Simulation summary

| Crystal | Space group | System | Method | Remark | Result | expt. |
|---|---|---|---|---|---|---|
| Ba8SrB6N12 | Pm-3m, #221 | - | r²SCAN | - | crystallographic density D_x 4.65 g/cc; energy relative to competing phases -2 meV per atom; cohesion energy 5.41 eV atom⁻¹ | - |
| Cu7Mn11O24 | P1 | - | r²SCAN+U | - | average volume per atom 10 Å³/atom | - |
| Sm2MnTiO6 | P21/c, #14 | - | r²SCAN | 4f moments left out | largest atom-resolved magnetic moment 4.09 μB; μ_0M 0.00 T; E(lowest non-FM order) − E(FM) -4 meV per magnetic atom | - |
| ordered CuIn0.5Ga0.5Te2 | I-4, #82 | - | AMSET (on r²SCAN's bands) | - | electron mobility μ_n in the solar cell 3313.6 cm²/(V s); hole mobility in the cell 196.0 cm²/(V s) | - |
| Ti4ZnBi2 | I4/mcm, #140 | - | r²SCAN+rVV10 | - | formation energy from the elements -0.3 eV atom⁻¹ | - |
| AgCuI2(001) slab | I-42d, #122 | - | r²SCAN+rVV10 | - | surface formation energy 0.3 J/m² | - |
| Li2Ni3Zn4 | P-3m1, #164 | - | r²SCAN | - | modulus of rigidity (G) 41 GPa; Young's modulus E 110 GPa | - |
| Al5O6(BO3) | Cmc21, #36 | (001) face | r²SCAN+rVV10 | may be polar | surface formation energy 1.5 J/m² | - |
| Tl2TeBr4 | I4/mmm, #139 | - | r²SCAN+rVV10 | - | magnetic moment 0.0 μB per atom | - |
| dicalcium aluminate | Ima2, #46 | - | r²SCAN+rVV10 | - | crystallographic density D_x 3.53 g/cc; energy relative to competing phases -4 meV per atom; cohesion energy 6.27 eV atom⁻¹ | density 3480 kg/m³ (orthorhombic, prepared at 2500 MPa, X-ray density) |
| Ti2Ni3Zn(11-21) slab | P-3m1, #164 | - | r²SCAN | - | surface formation energy 2.1 J/m² | - |
| SrBi2O6 | P-31m | (2-1-11) surface | r²SCAN | - | surface formation energy 0.8 J/m² | - |
| AgZnAl | P21/m | - | r²SCAN | - | magnetic moment 0.0 μB per atom | - |
| Li2RhGa | F-43m, #216 | - | a learned potential, at 300 K with vibrations, on a structure that the potential relaxed and DFT didn't | - | finite-temperature volume V at room temperature (MLIP, vibrations included) 13.33 Å³/atom | volume 13.72 Å³/atom (diffraction) |
| cubic BaNbO3 | - | - | the RPA on formation and cohesion (on r²SCAN's orbitals) | - | cohesive energy in the random-phase approximation 6.29 eV atom⁻¹; random-phase-approximation (RPA) formation energy -3.06 eV atom⁻¹ | - |
| LiHgPS4(123) slab | I-4, #82 | - | r²SCAN | - | surface formation energy 0.3 J/m² | - |
| zirconium trisulfide | P21/m, #11 | - | r²SCAN+rVV10 | - | formation energy from the elements -1.4 eV atom⁻¹ | formation enthalpy -619.8 kJ/mol (powder, assessed value from Chemical Thermodynamics of Zirconium) |
| C16H15N3 | P-1, #2 | - | r²SCAN+D4 | - | incompressibility 10 GPa | - |
| Th2TcAl3 | P63/mmc, #194 | - | r²SCAN | - | crystallographic density D_x 8.64 g/cc; energy relative to competing phases -11 meV per atom; cohesion energy 5.30 eV atom⁻¹; density of states at the Fermi level 0.55 per eV per atom | - |
| Ti2VPt5 | P4/mmm, #123 | - | r²SCAN | - | modulus of rigidity (G) 104 GPa; Young's modulus E 269 GPa | - |
| BaThSb2 | R-3m, #166 | - | derived from r²SCAN and from the RPA on the volume (on r²SCAN's orbitals) | - | RPA-induced shrinkage 3.2 % | - |
| Lu2NiRhO6 | P21/c | - | HSE | - | theoretical direct gap E_g^dir 1.50 eV; crystallographic density D_x 9.24 g/cc | - |
| La6Ir2O(001) slab | P21/c, #14 | - | r²SCAN | - | WF 2.5 eV | - |
| lithium scandate | R-3m, #166 | - | r²SCAN | - | incompressibility 117 GPa | - |